1. orthorhombic NaBiO2 (Fdd2, orthorhombic): r²SCAN+rVV10 cell volume per atom 15 Å³/atom [experimental value: NaBiO2 (C2/c): volume 15.60 Å³/atom (diffraction)]